DFT results

| formula | space group | functional | result | observed |
|---|---|---|---|---|
| MoFeCa2O6 | C2/m | HSE | maximum absolute local magnetic moment on Fe (atomic-sphere integration) 3.50 μ_B | MoFeCa2O6 (P21/c): ordered moment 4 μB (for Fe, neutron diffraction) |
| C5H18N2O21Se6V3 | P1 | HSE | maximum absolute local magnetic moment on V (atomic-sphere integration) 0.72 μ_B; maximum absolute local magnetic moment on O (atomic-sphere integration) 0.11 μ_B | - |
| TiCrIn2F8 | P-1 | HSE | maximum absolute local magnetic moment on Cr (atomic-sphere integration) 2.43 μ_B; maximum absolute local magnetic moment on Ti (atomic-sphere integration) 0.70 μ_B | - |
| MnSrTlCl5 | C2/c | HSE | maximum absolute local magnetic moment on Mn (atomic-sphere integration) 4.36 μ_B | - |
| NaN2O8 | P-1 | HSE | maximum absolute local magnetic moment on O (atomic-sphere integration) 0.41 μ_B | - |
| PaCo2TlO6 | Cmcm | HSE | maximum absolute local magnetic moment on Co (atomic-sphere integration) 2.84 μ_B; maximum absolute local magnetic moment on O (atomic-sphere integration) 0.23 μ_B | - |
| NiPbAtO6 | P312 | HSE | maximum absolute local magnetic moment on Ni (atomic-sphere integration) 1.72 μ_B; maximum absolute local magnetic moment on O (atomic-sphere integration) 0.14 μ_B | - |
| Fr2AgCl4 | P4/mmm | HSE | maximum absolute local magnetic moment on Ag (atomic-sphere integration) 0.39 μ_B; maximum absolute local magnetic moment on Cl (atomic-sphere integration) 0.13 μ_B | - |
| CoLiFr2F6 | C2/m | HSE | maximum absolute local magnetic moment on Co (atomic-sphere integration) 3.19 μ_B; maximum absolute local magnetic moment on F (atomic-sphere integration) 0.14 μ_B | - |
| C13H7Cl2N2O2 | P-1 | HSE | maximum absolute local magnetic moment on O (atomic-sphere integration) 0.20 μ_B | - |
| Rb2MoI5Br | Fmm2 | HSE | maximum absolute local magnetic moment on Mo (atomic-sphere integration) 1.69 μ_B | - |
| InCoNaF6 | P-31c | HSE | maximum absolute local magnetic moment on Co (atomic-sphere integration) 2.66 μ_B | - |
| Ba2MnSi2O7 | C2/c | HSE | maximum absolute local magnetic moment on Mn (atomic-sphere integration) 4.06 μ_B | Ba2MnSi2O7 (P-421m): ordered moment 4.1 μB (powder, for Mn, neutron diffraction at 0.53 TN) |
| SnFeRb2Cl6 | Immm | HSE | maximum absolute local magnetic moment on Fe (atomic-sphere integration) 3.58 μ_B | - |
| TiCl3 | C2/c | HSE | maximum absolute local magnetic moment on Ti (atomic-sphere integration) 0.81 μ_B | - |
| Cu2Bi4LaSr3O12 | P1 | HSE | maximum absolute local magnetic moment on Cu (atomic-sphere integration) 0.66 μ_B | - |
| Fe2MnF8 | I-42m | HSE | maximum absolute local magnetic moment on Mn (atomic-sphere integration) 4.20 μ_B; maximum absolute local magnetic moment on Fe (atomic-sphere integration) 4.06 μ_B | - |
| Ti2CrF9 | C2 | HSE | maximum absolute local magnetic moment on Cr (atomic-sphere integration) 2.40 μ_B; maximum absolute local magnetic moment on Ti (atomic-sphere integration) 0.71 μ_B | - |
| NbCs3F7 | Cm | HSE | maximum absolute local magnetic moment on Nb (atomic-sphere integration) 0.52 μ_B | - |
| UK3Cl7 | Cm | HSE | maximum absolute local magnetic moment on U (atomic-sphere integration) 1.88 μ_B | - |
| SnIn2MnCl6 | R-3 | HSE | maximum absolute local magnetic moment on Mn (atomic-sphere integration) 4.47 μ_B | - |
| Ag2P2O7 | C2/c | HSE | maximum absolute local magnetic moment on Ag (atomic-sphere integration) 0.55 μ_B | - |
| IrAg2NaBr8 | P-1 | HSE | maximum absolute local magnetic moment on Ag (atomic-sphere integration) 0.28 μ_B; maximum absolute local magnetic moment on Br (atomic-sphere integration) 0.17 μ_B | - |
| MnZrAs2O8 | I-4m2 | HSE | maximum absolute local magnetic moment on Mn (atomic-sphere integration) 4.32 μ_B | - |
| PdCuLiCl6 | P42nm | HSE | maximum absolute local magnetic moment on Cu (atomic-sphere integration) 0.64 μ_B; maximum absolute local magnetic moment on Pd (atomic-sphere integration) 0.55 μ_B | - |
| ThFeF6 | I4/mmm | HSE | maximum absolute local magnetic moment on Fe (atomic-sphere integration) 3.48 μ_B | - |
| Ti5O8 | P1 | HSE | maximum absolute local magnetic moment on Ti (atomic-sphere integration) 0.70 μ_B | - |
| Mg2VO5B | Pbam | HSE | maximum absolute local magnetic moment on V (atomic-sphere integration) 1.53 μ_B | - |
| Fe2Ti3NbP6O24 | P1 | HSE | maximum absolute local magnetic moment on Fe (atomic-sphere integration) 3.52 μ_B; maximum absolute local magnetic moment on Ti (atomic-sphere integration) 0.69 μ_B; maximum absolute local magnetic moment on Nb (atomic-sphere integration) 0.41 μ_B | - |
| Ti4Sc2O9 | Cc | HSE | maximum absolute local magnetic moment on Ti (atomic-sphere integration) 0.66 μ_B | - |
| VHgSbCl6 | P312 | HSE | maximum absolute local magnetic moment on V (atomic-sphere integration) 1.77 μ_B | - |
| CoMgGeO4 | Imma | HSE | maximum absolute local magnetic moment on Co (atomic-sphere integration) 2.60 μ_B | - |